Al3PAs2 in P3m1, on the lattice of Ga3PAs2 by PBEsol → direction-averaged hole mass m_h (harmonic mean) 0.273 m0
B1 AgBr by GFN1-xTB (tight binding) → average electron effective mass 0.60 m0 [measured: electron mass 0.29 m_e]
GeSi2O6 in C2, No. 5, +2.4% uniaxial strain along [001] by PBEsol → average volume per atom 13.3 Å³ per atom
TiWO5 in Amm2, -3.6% biaxial strain in the (001) plane by RPBE → density of electronic states g(E) within roughly 0.2 eV on either side of the Fermi level 0.088 states/eV per atom
ε-Cu3Sn in Pmmn, No. 59, -1% uniaxial strain along [001] by PET-OMAD-S (machine-learned potential) → average volume per atom 13.7 Å³ per atom [measured: unstrained Cu3Sn (Pmmn): volume 14.05 Å³/atom (diffraction)]
SiPCl in P1, No. 1, +0.8% uniaxial strain along [001] by HSE06@PBE → calculated electronic band gap 1.33 eV
KInH2O2 in Amm2, No. 38 by PBE → average electron effective mass 0.60 m0
Sc2GaAlO6 in Cm, on the lattice of In2GaAlO6 by PBEsol (remark: doubtful: two programs disagree under PBEsol) → direction-averaged hole mass m_h (harmonic mean) 2.633 m0
TaPtS4 in P2/m, No. 10 by PBE+D3(BJ) → average volume per atom 19.1 Å³ per atom
La2LuAlO6 in R-3, No. 148 by SevenNet-0+D3(BJ) (machine-learned potential) (remark: without LO-TO splitting) → highest phonon wavenumber at q = 0 (without LO–TO splitting) 701 cm⁻¹
HfMoV2O8 in P2, No. 3 by PBEsol → formation energy -2.54 eV per atom
beta-Si3N4 in P63/m, at 15 GPa by PBEsol → calculated smallest direct gap 4.562 eV [measured: Si3N4 (cubic spinel, Fd-3m) at ambient pressure: band gap 4.8 eV (powder, soft X-ray absorption and emission spectroscopy)]
AlBAsSb in R3m by PET-OMat-S (machine-learned potential) → frequency of the lowest Γ-point optical mode (negative values denote imaginary frequencies) 44.98 cm⁻¹
SiO2 in Pna21, -3% biaxial strain in the (001) plane by Vashishta (force field) → average volume per atom 13.4 Å³ per atom [measured: unstrained SiO2 (P3221): volume 12.57 Å³/atom (diffraction)]
PtN6H12O4 in C2/m, No. 12 by r2SCAN+rVV10 (remark: doubtful: the cells may be in different spin or electronic states, so their differences needn't come from the stated change) → ρ_calc 3.683 g/cc, mean nearest-neighbour distance 1.151 angstrom, lattice parameter along the a axis 9.740 angstrom, lattice constant b 6.540 angstrom, c-axis lattice parameter 5.552 angstrom, lattice parameter β (conventional cell) 115.1 °
HfTi2SiO8 in Pm, No. 6 by vdW-DF2 → average volume per atom 11.0 Å³ per atom
Mg3CdZn4O8 in Pm, No. 6, +2% uniaxial strain along [001] by r2SCANh → calculated electronic band gap 2.18 eV
HfSiC2 in P63mc, No. 186 by GW (G0W0@PBE) → calculated smallest direct gap 1.452 eV
AlVO4 in I-4m2, No. 119, +0.5% biaxial strain in the (100) plane by TASK → calculated smallest direct gap 1.164 eV
wurtzite AlSb, -1% biaxial strain in the (10-10) plane by rSCAN → calculated electronic band gap 1.21 eV [measured: unstrained AlSb (F-43m): band gap 1.6 eV (300 K)]
LaSbTe in P4/nmm, No. 129 by PBE → lattice parameter along the a axis 4.423 angstrom, c-axis lattice parameter 9.644 angstrom, ρ_calc 6.833 g/cc, mean nearest-neighbour distance 3.214 angstrom [measured: a = 4.44 Å]
HfZrSn2Se8, two-dimensional (2D) nanosheet by r2SCAN → workfunction 5.99 eV
HfZrTi2O8 in C2/m, No. 12, -1% biaxial strain in the (100) plane by r2SCAN → longest Hf–X distance (X = first-shell neighbor) 2.090 angstrom, perpendicular strain ε_⊥ along the (100) normal 1.233 %
ZrNbMo2 in P2/m, No. 10 by PBE (remark: doubtful) → average electron speed at the Fermi level 4.562 10⁵ m/s